First-principles data

| crystal | symmetry | system | functional | remark | result | observed |
|---|---|---|---|---|---|---|
| Sn2GeS2Se4 | - | As_Se center (site 1 of 4) in a sheet, As doping level: 25% | PBE+D3(BJ) | doubtful | total spin moment ms of the cell 0.000 Bohr magnetons; maximum local spin moment 0.000 Bohr magnetons | - |
| HfZrW4 | F-43m | neutral W_Zr center, cell size N_atoms = 24 | optB88-vdW | - | density of states within about 0.4 eV of the Fermi energy 0.496 states/eV per atom | - |
| LiNbS3 | R-3 | (11-20) slab, film thickness 6.1 Å | HSE06@PBE | - | theoretical band gap 2.0 eV | - |
| rhombohedral GaLaO3 | R-3c | - | PBE | - | mean high-frequency relative permittivity 4.981; direction-averaged n(0) 2.232; Δn (ne − no) -0.071 | - |
| Ni3Sn4 | C2/m | (001) slab, film thickness 5.0 Å | PBE | doubtful: it includes the strain energy of another functional's geometry | E_surf 0.8 J m-2 | - |
| Pt6CoNiGe4Si4 | Cm | - | PBEsol | doubtful: it includes the strain energy of another functional's geometry | Pt3NiGe2Si2–Pt3CoGe2Si2 mixing energy (Pm endmembers as reference) -1.324 meV/atom | - |
| Cd2AsCl | P3m1 | (11-20) slab, film thickness 9.0 Å | PBE | - | E_surf 0.1 J m-2 | - |
| IrRh | Pmmm | (110) slab, film thickness 4.4 Å | PBE | - | E_surf 2.2 J m-2 | - |
| Mg2H2O3 | P-3m1 | two-dimensional crystal, 2 ML | rev-vdW-DF2 | - | conduction band minimum below the vacuum level 1.5 eV | - |
| Cr2MoWN4 | Fmm2 | - | PBE | doubtful | atomic volume 9 Å^3/atom | - |
| CeCo2Si2 | I4/mmm | Y substituting for Ce, 1 in 5 | PBEsol | - | energy of substitution -0.6 eV | - |
| Ta2Nb2P3N | C2 | - | PBEsol | - | D_calc 9.456 g/cc; average nearest-neighbor distance 2.409 Å; unit-cell parameter a 4.555 Å; length of lattice vector b 11.10 Å; lattice constant c 4.548 Å; lattice parameter β (conventional cell) 91.22 deg | - |
| In2Ga4As5Sb | P3m1 | - | PBEsol | - | theoretical highest occupied to lowest unoccupied eigenvalue gap 0.000 eV | - |
| zinc blende GaP | F-43m | (110) slab, film thickness 3.9 Å | PBE | - | ionization potential (IP) 5.6 eV | ionisation energy = 5.95 eV ((110) face) |
| MgSi | P-1 | (010) surface, 11.5 Å film | PBEsol | - | theoretical band gap 0.0 eV | - |
| BaSr2CdFe2O6 | Cm | - | PBE | - | net magnetization 0.5 μ_B/atom | - |